compound; symmetry; case; method; result; experiment
ScPdGa; Pnma; -; r²SCAN, with independent particles; "extinction coefficient k of the film at 193 nm 1.84; real part of the film's complex refractive index at 193 nm 1.19"; -
orthorhombic Ga2Ta; #63; -; r²SCAN, from the optical spectrum; ħω_p (Drude) 4.66 eV; -
monoclinic Ag2CdS4Si; #7; -; DD-r²SCANH with spin-orbit coupling; computed electronic band gap 3.0 eV; Ag2CdS4Si (Pmn21): band gap = 2.56 eV (powder, diffuse reflectance)
hexagonal AgI; #186; -; an optimally tuned hybrid with spin-orbit coupling; computed electronic band gap 3.1 eV; AgI (phase not stated): band gap = 2.8 eV (direct)
ScPO4; Cmcm; -; r²SCAN+U; bulk modulus B 102 GPa; -
InI; Cmcm; -; G0W0@r²SCAN; "onset energy of fast electron-initiated impact ionization (G0W0) 4.93 eV; one-shot GW band gap adopted for the impact-ionization rate calculation 1.92 eV; hole energy at the onset of rapid impact ionization from G₀W₀ 4.6 eV; hot-electron lifetime 15 eV above the conduction band edge (G0W0) 0.49 fs"; -
Cd2Sn2SbP3; C2; -; TASK; computed electronic band gap 1.0 eV; -
orthorhombic F6SrZr; #67; temperature: 300; hybrid DFT (HSE06); κ_L along c at 300 K (HSE06, phonon BTE) 1.68 W m-1 K-1; -
monoclinic As2Sc5Se4; #12; -; r²SCAN with the coupling to phonons; Sommerfeld constant γ from r2SCAN 7.68 mJ/(mol K²); -
monoclinic H4S5Sr3; #5; -; r²SCAN+rVV10; "mass per unit volume 2.49 g/cc; decomposition energy (negative if stable) 88 meV per atom; cohesive energy E_c 3.78 eV/atom"; -
tetragonal Al5CoMn; #123; -; DFT (r2SCAN); "modulus of rigidity 72 GPa; Young's modulus E 176 GPa"; -
perovskite DyGaO3; -; -; DFT (r2SCAN); clamped-ion permittivity ε_∞ computed with the r2SCAN functional 4.21; -